Computed values

GaIn$_5$Se$_6$ [Cm], free-standing 2D crystal, 1L by HSE06@PBE => theoretical band gap 2.2 eV
W3MoS4Se4 [Pm] by HSE06@PBE => theoretical band gap 1.3 eV
TiBrCl [P4/nmm], (100) surface, 6.9 Å film by PBEsol => theoretical band gap 0.4 eV
Sc2GeSiO7 [Cm] by optB86b-vdW => theoretical band gap 4.4 eV
Zr$_2$N$_2$O, (001) thin film, ≈8-Å-thick layer, indices in the ordered crystal's lattice basis by PBEsol => theoretical band gap 1.7 eV
AlInO$_3$ [Cc], (0 1 0) slab, 12.3 Å thick layer by HSE06@PBE => theoretical band gap 3.7 eV
SiGe$_2$N$_4$ [P2$_1$/m] by HSE06@PBE => theoretical band gap 4.4 eV
wurtzite CdTe [P63mc], (11-20) surface, 6.9 Å film by HSE06@PBE => theoretical band gap 2.6 eV [measured: CdTe (P63mc): band gap 1.47 eV (film, UV-Vis absorption)]